DFT results

tetragonal lanthanum niobate [I4_1/amd] by DFT-HSE06 -> average volume per atom 16.4 A^3/atom [experiment: LaNbO4 (C2/c): volume 13.85 Å³/atom (diffraction)]
monoclinic Pb6SSe2Te3 [C2/m] by LAK (remark: doubtful) -> effective mass of electrons 0.18 m0
hexagonal Sn2InNi9 [P-6m2] by DFT (LDA) -> mean density of states in a window of roughly ±0.4 eV centred on E_F 1.406 states/eV per atom, spin polarization near E_F -40.83 %, largest atomic spin magnetic moment 0.649 μB
cubic PtFeTaTi [F-43m] by BLYP -> magnetic moment per atom 0.31 μ_B/atom
rhombohedral RbBrCl2 [R-3m], (0001) plane strained biaxially by +2% by DFT-PBEsol (remark: doubtful) -> harmonic mean of the directional hole effective masses 1.900 m0
monoclinic Pb4Pt4PdNi3 [Cm] by SevenNet-l3i5 (machine-learned potential) -> minimum optical phonon frequency ω_min at the Γ point (imaginary modes negative) 30.18 1/cm
tetragonal In5AuLa [P4/mmm] by DFT-HSE06 (remark: without LO-TO splitting) -> ω_max(Γ) 149 1/cm
Al2GaN2As [I4mm] by PET-OMAD-S (machine-learned potential) -> minimum optical phonon frequency ω_min at the Γ point (imaginary modes negative) 82.71 1/cm
UCu2Si2 [P4/nmm] by PET-OMat-S (machine-learned potential) (remark: without LO-TO splitting) -> ω_max(Γ) 362 1/cm
MgCd2SSe2 [Imm2] by DFT-HSE06 -> E_form -1.00 eV/atom
rhombohedral Cr2CdGeO6 [R3], constrained to the CdCr2SnO6 lattice by DFT-r2SCAN -> magnetic moment per atom 0.60 μ_B/atom
monoclinic Co4NiRu [C2/m], constrained to the RuIrCo4 lattice by DFT-HSE06 -> magnetic moment per atom 1.84 μ_B/atom
monoclinic ordered Hf0.5Ti0.5Se2 [C2/m] by rev-vdW-DF2 -> calculated energy band gap 0.00 eV
orthorhombic Pd2TaMg [Cmmm] by DFT-r2SCAN -> mean density of states in a window of roughly ±0.2 eV centred on E_F 0.622 states/eV per atom
monoclinic SnZrCa2PN3 [Pm] by DFT-HSE06 (remark: doubtful: it includes the strain energy of another functional's geometry) -> E_form -0.80 eV/atom
rhombohedral GaSiSbN4 [R3] by DFT-PBEsol -> calculated E_g^dir 1.504 eV
rhombohedral CuIn5Se6S2 [R3m] by DFT-r2SCAN -> mean density of states in a window of roughly ±0.4 eV centred on E_F 0.262 states/eV per atom
orthorhombic NbZr2B4 [Immm] by DFT-r2SCAN -> mean density of states in a window of roughly ±0.2 eV centred on E_F 0.372 states/eV per atom
hexagonal Laves phase Co3Mn2Ge, (11-20) plane strained biaxially by -1.5% by r2SCAN+rVV10 -> magnetic moment per atom 2.12 μ_B/atom
ZnAt2 [P63mc] by r2SCAN+rVV10 -> E_form -0.62 eV/atom
orthorhombic MoSnS4 [Pmma] by MS2 -> mean density of states in a window of roughly ±0.4 eV centred on E_F 0.309 states/eV per atom
tetragonal BiNi2Mn [P4/mmm] by DFT-PBEsol (remark: doubtful: it relaxed to a cell whose proportions differ from the given one's by over 8%) -> magnetic moment per atom 0.00 μ_B/atom
triclinic C20H16Br2 [P-1], (001) plane strained biaxially by +0.75% by HSE06+D3 -> calculated E_g^dir 4.390 eV, energy relative to the unstrained structure -0.078 meV per atom, average in-plane stress (tensile positive) 0.108 GPa
Rh3GaC [Pm-3m] by DFT-HSE06 -> calculated energy band gap 0.00 eV
monoclinic Sr2As2O2S3 [C2/m] by EV93 (remark: doubtful) -> effective mass of electrons 0.45 m0
hexagonal cobalt(II) oxide [P6_3mc] by DFT-PBEsol (remark: not the ground state; doubtful) -> lattice parameter a 2.702 angstrom, unit-cell edge length c 5.848 angstrom, ρ_calc 6.732 g/cm^3, mean nearest-neighbour distance 1.859 angstrom [experiment: CoO (Fm-3m): density 6.44 g/cm³ (single crystal, 298 K)]
tetragonal NiPt6Ru [P4/mmm] by AM05 -> mean density of states in a window of roughly ±0.2 eV centred on E_F 1.686 states/eV per atom, spin polarization near E_F -8.65 %, largest atomic spin magnetic moment 0.483 μB
rhombohedral C3H12AlN [R3m] by rVV10 (remark: doubtful) -> lattice parameter a 9.101 angstrom
tetragonal AgCuCo4 [P4/mmm] by DFT (LDA) -> mean density of states in a window of roughly ±0.2 eV centred on E_F 1.004 states/eV per atom, spin polarization near E_F -64.10 %, largest atomic spin magnetic moment 1.589 μB
trigonal NiFeCl6 [P-31m] by rev-vdW-DF2 -> mean density of states in a window of roughly ±0.2 eV centred on E_F 0.987 states/eV per atom, spin polarization near E_F -54.86 %, largest atomic spin magnetic moment 1.594 μB
orthorhombic Au5Mo3 [Pmm2], constrained to the Mo3Pd5 lattice by DFT-HSE06 -> mean density of states in a window of roughly ±0.2 eV centred on E_F 0.340 states/eV per atom
rhombohedral phosphorus [R-3m] by DFT (LDA) -> average volume per atom 17.0 A^3/atom [experiment: P (Cmce): volume 19.03 Å³/atom (293 K, diffraction)]